Within r²SCAN+rVV10, Al3BP4 (R3m) (on the lattice of Al3BAs4) is found to have a calculated smallest direct gap of 1.101 eV. Within r²SCAN-L, SnCu2Ni (P4/mmm) is found to have a formation energy of 0.00 eV/atom. Experiment gives SnCu2Ni (alloy, Fm-3m) a formation enthalpy of -56.39 kJ/mol (298 K, tin solution drop calorimetry).